* trigonal calcium metatantalate (CaTa2O6) (space group P-31m), spin-paired calculation: GGA-PBE volume per atom 13.7 Å3/atom; vs experimental value: CaTa2O6 (Pnma): volume = 12.41 Å³/atom (diffraction)
* rhombohedral NaP2Sn2 (space group R-3m): r2SCAN+rVV10 volume per atom 23.6 Å3/atom